| Formula | Space group | System | Theory | Remark | Result | measured |
|---|---|---|---|---|---|---|
| LiBa2Fe2N3 | C2/c | - | DFT (r2SCAN) | - | maximum local spin moment 2.757 Bohr magnetons | - |
| Ge2H6O2S | Cmcm | - | LAK | - | directionally averaged hole effective mass (harmonic mean) 1.463 m₀ | - |
| C18H4Cl4As4S4 | P-1 | +1.5% uniaxial deformation along [001] | r²SCAN+D3(BJ) | - | total energy per atom referenced to zero strain 0.415 meV/atom; stress along the uniaxial loading direction (positive for tension) 0.535 GPa | - |
| AgZr2 | Cmmm | in the Ti2Ag lattice | mTASK | - | density of electronic states g(E) within roughly 0.2 eV on either side of the Fermi level 1.162 states/eV per atom | - |
| C5H8N4O4 | Cc | at a pressure of 6 GPa | r²SCAN+D3(BJ) | - | longest N bond length in the first coordination shell 1.053 Å; volumetric change -16.04 % | - |
| ScCaSb2 | I4/mmm | - | hybrid DFT (HSE06) | - | atomic volume 28.5 Å³ per atom | - |
| NiPtCo | P3m1 | +3% (11-20) biaxial strain | DFT (r2SCAN) | - | total magnetic moment per atom 0.99 μB per atom | - |
| SnZnMg | P6_3/mmc | - | DFT (PBEsol) | - | atomic volume 20.2 Å³ per atom | - |
| TiLi2Ag2S4 | I-42m | - | DFT (PBEsol) | - | atomic volume 20.3 Å³ per atom | - |
| VW3Se8 | P-6m2 | -0.8% (10-10) biaxial strain | PBEsol+DMFT | - | largest long-lived d-shell local moment in the paramagnetic state 0.572 Bohr magnetons; max. d-shell μ_inst 1.880 Bohr magnetons; m*/m_band 1.514 | - |
| PtTlSbO6 | P312 | - | vdW-DF2 | doubtful: it includes the strain energy of another functional's geometry | E_f -0.84 eV atom⁻¹ | - |
| Cu5Pt3 | I-4m2 | - | EAM (force field) | - | G_VRH 46.48 GPa; VRH-averaged elastic modulus E 127.5 GPa; C11 196.3 GPa; C12 145.7 GPa; C13 152.2 GPa; C33 193.4 GPa | - |
| Fe5Ge | P4/mmm | - | DFT (PBEsol) | doubtful: it relaxed to a cell whose proportions differ from the given one's by over 8% | calculated band gap 0.00 eV | - |
| C2H6Br2SSe | P2_1/c | at a pressure of 1.5 GPa | GW (G0W0@r²SCAN) | - | calculated band gap 4.09 eV | - |
| TiBaS4 | C2/c | +2% (100) biaxial strain | GLLB-SC | - | calculated band gap 2.38 eV | - |
| SnPt5Sb | P4/mmm | at a pressure of 12 GPa | DFT (PBEsol) | - | density of electronic states g(E) within roughly 0.2 eV on either side of the Fermi level 0.402 states/eV per atom | - |
| La2MgSiO6 | R-3 | -3.6% (0001) biaxial strain | DFT (PBEsol) | - | total energy per atom referenced to zero strain 35.67 meV/atom; ⟨σ∥⟩ (tension positive) -14.99 GPa | - |
| VSe | Cmcm | - | DFT (r2SCAN) | - | maximum local spin moment 2.481 Bohr magnetons | - |
| Sn2AgNi | P2_1/m | - | hybrid DFT (HSE06) | - | calculated band gap 0.00 eV | - |
| LuGa2Al2 | I4/mmm | - | DFT (r2SCAN) | doubtful | cell length c 11.12 Å | - |
| cubic ZrO2 | Fm-3m | - | SevenNet-0 (machine-learned potential) | - | relative energy E_rel (reference: Pca21 structure) 43.09 meV/atom | - |
| GaHg2CsTe4 | I222 | - | DFT (r2SCAN) | - | bulk modulus K 13 GPa | - |
| CaRbSbCl6 | P312 | - | hybrid DFT (HSE06) | - | C33 11.34 GPa; C44 5.59 GPa; Voigt-Reuss-Hill Poisson ratio ν_VRH 0.327; polycrystalline P-wave velocity 2.815 km/s; speed of sound (shear waves, polycrystal) 1.427 km/s; Debye temperature from elastic wave velocities 146.0 K | - |
| Ga2Zr5C3 | R-3m | - | DFT (r2SCAN) | - | unit cell dimension a 3.340 Å; cell length c 50.47 Å; mass density 6.454 g/cm³; average nearest-neighbour interatomic distance 2.430 Å | - |
| Eu | P6_3/mmc | - | HSE12s | - | bulk modulus K 11 GPa | Eu (bcc, Im-3m): bulk modulus = 8.3 GPa (300 K) |
| ZnBaO2 | P3_121 | - | DFT (r2SCAN) | - | calculated smallest valence-to-conduction band gap at the same k-point 2.873 eV | - |
| ZnCuPtSr | R3m | - | hybrid DFT (HSE06) | - | atomic volume 21.9 Å³ per atom | - |
| CrTi4C2N3 | I4mm | - | PBEsol+DMFT | not the ground state | largest long-lived d-shell local moment in the paramagnetic state 1.193 Bohr magnetons; max. d-shell μ_inst 2.170 Bohr magnetons; m*/m_band 2.073 | - |
| HfIrAu | Cmcm | - | r²SCAN+rVV10 | - | atomic volume 17.5 Å³ per atom | - |
| Te | Pm-3m | at a pressure of 3 GPa | DFT (r2SCAN) | - | atomic volume 30.9 Å³ per atom | Te (P3121) at ambient pressure: volume = 33.94 Å³/atom (diffraction) |
| TiAlLaO5 | C2/c | in the LaAlSiO5 lattice | DD-r²SCANH | - | calculated band gap 6.12 eV | - |
| Zn2RuTi3 | P4/mmm | +1% uniaxial deformation along [001] | DFT (r2SCAN) | - | density of electronic states g(E) within roughly 0.2 eV on either side of the Fermi level 0.415 states/eV per atom; total energy per atom referenced to zero strain 0.405 meV/atom; stress along the uniaxial loading direction (positive for tension) 1.067 GPa | - |